Task: estimate the GGA-PBEsol result for NbPtAl (F-43m) (compare: mixture).
Answer: volume calculated with the PBEsol functional 18.14 Å³/atom and PBEsol formation energy -0.660 eV atom⁻¹

Q: What does GGA-PBEsol give for Ta<sub>4</sub>N<sub>5</sub> (#87) (compare: mixture)?
A: The volume calculated with the PBEsol functional is 11.01 Å³/atom and the PBEsol formation energy is -1.261 eV atom⁻¹.

Task: estimate the GGA-PBEsol result for FeCoSb (#216) (compare: mixture).
Answer: volume calculated with the PBEsol functional 15.61 Å³/atom, PBEsol formation energy 0.001 eV atom⁻¹ and maximum atomic moment m<sub>max</sub> at the PBEsol level 2.84 μ_B

Task: estimate the GGA-PBEsol result for Ti2Mo2Mn (R-3m) (compare: elements).
Answer: volume calculated with the PBEsol functional 14.35 Å³/atom, PBEsol formation energy -0.172 eV atom⁻¹ and maximum atomic moment m<sub>max</sub> at the PBEsol level 0.00 μ_B

Task: estimate the GGA-PBEsol result for Y<sub>6</sub>Ni<sub>23</sub> (#225) (compare: mixture).
Answer: volume calculated with the PBEsol functional 13.49 Å³/atom, PBEsol formation energy -0.321 eV atom⁻¹ and maximum atomic moment m<sub>max</sub> at the PBEsol level 0.26 μ_B

Task: estimate the GGA-PBEsol result for SrCa<sub>2</sub>N<sub>2</sub> (#12) (compare: mixture).
Answer: volume calculated with the PBEsol functional 18.48 Å³/atom and PBEsol formation energy -0.763 eV atom⁻¹

Task: estimate the GGA-PBEsol result for La<sub>3</sub>Cr<sub>2</sub>N<sub>6</sub> (#139) (compare: mixture).
Answer: volume calculated with the PBEsol functional 13.02 Å³/atom, PBEsol formation energy -1.170 eV atom⁻¹ and maximum atomic moment m<sub>max</sub> at the PBEsol level 0.56 μ_B

Q: What does GGA-PBEsol give for Li<sub>9</sub>Co<sub>8</sub>Al<sub>19</sub> (#162) (compare: mixture)?
A: The volume calculated with the PBEsol functional is 12.55 Å³/atom and the PBEsol formation energy is -0.356 eV atom⁻¹.

Q: What does GGA-PBEsol give for TaAu<sub>2</sub> (#139) (compare: mixture)?
A: The volume calculated with the PBEsol functional is 17.01 Å³/atom and the PBEsol formation energy is -0.121 eV atom⁻¹.

Task: estimate the GGA-PBEsol result for Au (P63/mmc) (compare: elements).
Answer: volume calculated with the PBEsol functional 18.88 Å³/atom and PBEsol formation energy 0.092 eV atom⁻¹
When Au (Fm-3m) is measured, the volume is 16.88 Å³/atom (293 K, diffraction).